DFT results

formula & space group & functional & cell volume per atom [A^3/atom] & experiment \\
\hline
LaInGe & Cmcm & DFT-r2SCAN & 28 & - \\
DyPtGe & Pnma & DFT-r2SCAN & 19 & volume 19.21 Å³/atom (diffraction) \\
CaMg5Se6 & C2/m & DFT-r2SCAN & 21 & - \\
Ca3AtCl5 & Cmmm & r2SCAN+rVV10 & 30 & - \\
PdAu2Zn & I4/mmm & DFT-r2SCAN & 16 & - \\
La3Y13O24 & P1 & DFT-r2SCAN & 16 & - \\
Cs2CeFe2O6 & R-3m & r2SCAN+U & 19 & - \\
CaV2O6·4H2O & P-1 & DFT-r2SCAN & 10 & volume 10.13 Å³/atom (298 K, diffraction) \\
Rh3Zn3Ga & Cmmm & DFT-r2SCAN & 15 & - \\
Fe3Rh5 & Cmmm & DFT-r2SCAN & 14 & - \\
Gd3Ga2 & I4/mcm & DFT-r2SCAN & 26 & volume 25.62 Å³/atom (diffraction) \\
Ce2SiO4Te & Pbcm & r2SCAN+U & 16 & volume 16.33 Å³/atom (153 K, diffraction) \\
Ba3MnGe2O8 & P-3m1 & r2SCAN+U & 15 & - \\
SrSbS2F & P4/nmm & r2SCAN+rVV10 & 22 & - \\
Ru3Sn2S2 & R-3m & DFT-r2SCAN & 18 & - \\
SrCu3Pd4O12 & Im-3 & DFT-r2SCAN & 11 & - \\